When unstrained ZnS (P63mc) is measured, the volume is 19.81 Å³/atom (diffraction).
Q: What does PBE+D3 give for wurtzite ZnS (P63mc) (+2.4% biaxial strain in the (0001) plane)?
A: The V/N is 20.1 Å³/atom.

Task: estimate the PBE+D3(BJ) result for AlB3N4 (Imm2, no. 44) (under an applied pressure of 1.5 GPa).
Answer: a 2.634 Å, b lattice parameter 12.22 Å, lattice constant c 4.706 Å, D_calc 2.530 g/cc, nearest-neighbor distance averaged over all atoms 1.498 Å and smallest first-neighbour distance of aluminum 1.662 Å

Q: What does r2SCAN give for a 2D sheet of ordered ReS1.5Se0.5 (remark: doubtful)?
A: The workfunction is 4.74 eV.

Task: estimate the PET-OMat-S (machine-learned potential) result for PbSi5C6 (P3m1, no. 156).
Answer: Hill shear modulus 134.5 GPa, isotropic Young's modulus in the Voigt–Reuss–Hill (VRH) scheme 320.3 GPa, C11 368.9 GPa, C12 77.46 GPa, C13 57.46 GPa and C33 433.5 GPa

Q: What does PBE give for HfWAl2N4 (P3m1, no. 156)?
A: The theoretical E_gap is 0.00 eV.

As measured, ZnSe (zinc blende, F-43m) has a highest zone-centre phonon of 205 cm⁻¹ (powder, 300 K, Raman scattering).
Q: What does r2SCAN give for ZnSe (Fm-3m) (remark: without LO-TO splitting)?
A: The maximum zone-center phonon frequency (no LO-TO splitting) is 45 cm⁻¹.

Task: estimate the PBEsol result for CsCuCl3 (cesium trichlorocuprate(II)) (C222_1, no. 20).
Answer: formation energy from the elements -1.20 eV per atom

Q: What does r2SCAN give for HfTiW2Si4 (Pmm2)?
A: The theoretical E_gap is 0.00 eV.

Task: estimate the r2SCAN result for ZnMg5O6 (Cmmm, no. 65).
Answer: harmonic mean of the directional hole effective masses 0.837 mₑ

Task: estimate the rev-vdW-DF2 result for YGe2SbTe5 (P3m1, no. 156).
Answer: V/N 30.3 Å³/atom

Q: What does optB88-vdW give for PtSSe (C2/m, no. 12)?
A: The V/N is 20.6 Å³/atom.

Q: What does WC give for CuAuI2 (P3m1, no. 156)?
A: The compression modulus is 40 GPa.